First-principles data

* tetragonal MgZn4SSe4 (space group I-4m2): DFT-HSE06 (remark: without LO-TO splitting) highest zone-center phonon 345 cm⁻¹
* cubic Ba2TiSnSe6 (space group Fm-3m): DFT (LDA) (remark: without LO-TO splitting) highest zone-center phonon 241 cm⁻¹
* tetragonal YZnSn2 (space group P4/nmm), ε_biax = +1% in the (001) plane, all other strains zero: MACE-MPA-0 (machine-learned potential) (remark: without LO-TO splitting) highest zone-center phonon 160 cm⁻¹
* Ca2Pd3Si (space group R-3m): DFT-PBEsol (remark: without LO-TO splitting) highest zone-center phonon 286 cm⁻¹
* tetragonal Er2BiN2 (space group I4/mmm): SevenNet-l3i5 (machine-learned potential) (remark: without LO-TO splitting) highest zone-center phonon 496 cm⁻¹
* Ba2AuCu (space group R3m), +2.4% uniaxial strain along [1-100]: optB88-vdW (remark: without LO-TO splitting) highest zone-center phonon 131 cm⁻¹
* hexagonal NbAu2 (space group P6/mmm): DFT-r2SCAN (remark: without LO-TO splitting) highest zone-center phonon 170 cm⁻¹
* orthorhombic ordered Ba0.5Sr0.5Ni2 (space group Immm): DFT-PBEsol (remark: without LO-TO splitting) highest zone-center phonon 282 cm⁻¹
* tetragonal Hf3Te2 (space group I4/mmm), uniaxially strained by +1.5% along [100]: rVV10 (remark: without LO-TO splitting) highest zone-center phonon 164 cm⁻¹
* SiN2 (space group Pa-3), +1.5% uniaxial strain along [110]: DFT-PBEsol (remark: without LO-TO splitting) highest zone-center phonon 1018 cm⁻¹
* tetragonal GaAl2As2Sb (space group I-4m2), uniaxially strained by +2.25% along [100]: DFT-PBEsol (remark: without LO-TO splitting) highest zone-center phonon 358 cm⁻¹
* tetragonal Rb2In2PbSn (space group P4mm), +5.4% [001]/[110] shear strain: MACE-MPA-0 (machine-learned potential) (remark: without LO-TO splitting) highest zone-center phonon 109 cm⁻¹
* Be3CdZn2Se6 (space group P3m1): DFT-PBEsol (remark: without LO-TO splitting) highest zone-center phonon 544 cm⁻¹
* monoclinic InAsS (space group P2_1/m), uniaxially strained by +1.6% along [100]: DFT-r2SCAN (remark: without LO-TO splitting) highest zone-center phonon 296 cm⁻¹
* monoclinic KNaCdS2 (space group P2/c): MACE-MPA-0 (machine-learned potential) (remark: without LO-TO splitting) highest zone-center phonon 325 cm⁻¹
* rhombohedral Ga4Al3NAs6 (space group R3m): DFT-r2SCAN (remark: without LO-TO splitting) highest zone-center phonon 595 cm⁻¹
* hexagonal Ti3Mo3Ge2Si (space group P-62m), uniaxially strained by -1% along [0001]: PET-MAD-S 1.6 (machine-learned potential) (remark: without LO-TO splitting) highest zone-center phonon 434 cm⁻¹
* monoclinic CrAu5 (space group P2/m): DFT-r2SCAN (remark: not the ground state; without LO-TO splitting) highest zone-center phonon 180 cm⁻¹
* 1T-PdSe2 (space group P-3m1), at 20 GPa: DFT-PBEsol (remark: without LO-TO splitting) highest zone-center phonon 267 cm⁻¹; vs experiment: PdSe2 (orthorhombic puckered pentagonal layered, Pbca) at ambient pressure: highest zone-centre phonon = 271.5 cm⁻¹ (300 K, Raman)
* monoclinic KAsF4 (space group C2): DFT-PBEsol (remark: without LO-TO splitting) highest zone-center phonon 588 cm⁻¹
* paramontroseite VO2, +2% equibiaxial strain in (001): DFT-r2SCAN (remark: without LO-TO splitting) highest zone-center phonon 603 cm⁻¹; vs experiment: unstrained VO2 (low-temperature phase, P21/c): highest zone-centre phonon = 710 cm⁻¹ (infrared-active, E perpendicular to a_m, infrared spectroscopy)
* trigonal HfSn2Te6 (space group P-3m1), +2% equibiaxial strain in (0001): rVV10 (remark: without LO-TO splitting) highest zone-center phonon 160 cm⁻¹
* orthorhombic Rb2PdF2Br2 (space group Pmm2): DFT-r2SCAN (remark: without LO-TO splitting) highest zone-center phonon 426 cm⁻¹
* orthorhombic SnSi4C (space group Imm2), at 8 GPa: DFT (LDA) (remark: without LO-TO splitting) highest zone-center phonon 611 cm⁻¹